Q: What does SevenNet-l3i5 (machine-learned potential) give for Mg2ZrGeO6 (space group R3)?
A: The wavenumber of the lowest-lying optical phonon at the Brillouin zone centre (negative if imaginary) is 165.3 1/cm.

Q: What does MACE-MPA-0 (machine-learned potential) give for ordered W0.25Mo0.75 (space group P2/m)?
A: The E_f is 0.0 eV atom⁻¹.

Q: What does GGA-PBEsol give for CuAlCl4 (space group P-42c) (+1.5% shear strain between [001] and [110])?
A: The hole effective mass m_h* harmonically averaged over directions is 2.524 m_e, the elastic strain energy is 0.207 meV atom⁻¹ and the shearing stress is 0.180 GPa.

Task: estimate the GGA-PBE result for RuIn3 (space group P4_2/mnm) (+3% [001] uniaxial strain).
Answer: elastic strain energy 4.136 meV atom⁻¹ and longitudinal stress in uniaxial tension (+) or compression (−) 2.215 GPa

Task: estimate the PET-OMat-S (machine-learned potential) result for Ta2Cu (space group P4/mmm).
Answer: E_f 0.7 eV atom⁻¹

Task: estimate the PET-OMat-S (machine-learned potential) result for InGaPSb (space group R3m).
Answer: wavenumber of the lowest-lying optical phonon at the Brillouin zone centre (negative if imaginary) 46.90 1/cm

Q: What does GGA-PBEsol give for anatase TiO2 (space group I41/amd) (+1.5% shear strain between [110] and [001]) (remark: without LO-TO splitting)?
A: The highest Γ-point phonon frequency is 622 1/cm.
In the lab, unstrained TiO2 (anatase, I41/amd) shows a highest zone-centre phonon of 639 cm⁻¹ (powder, Raman).

Q: What does GGA-PBE give for a nanosheet of ReSTe (in the NbSTe lattice)?
A: The average distance from each atom to its closest neighbor is 2.514 Å, the geometric thickness (center to center of the outermost atoms) is 3.088 Å and the ⟨d_NN⟩ (Re site, 3-fold coordination) is 2.421 Å.